Calculated properties

At the G0W0 from r²SCAN, plus r²SCAN's shift by spin-orbit coupling level, defect chalcopyrite ZnIn2Te4 (based on the r²SCAN-rVV10 crystal structure) shows a computed band gap of 1.67 eV. In the lab, it shows a band gap of 1.4 eV (roughly, a direct gap, at an unstated temperature, by optical absorption). At the OFR2 level, A15 V3Ga [Pm-3n, No. 223] shows a volume of 13.3 Å³ per atom.